Benchmark for CsNi(SCN)3 (P21/c)

Volume. Calculations give 21.25 Å³/atom with r2SCAN and 20.29 Å³/atom with r2SCAN+rVV10. Experiment gives 20.97 Å³/atom (293 K, diffraction) and 20.51 Å³/atom (15 K, diffraction).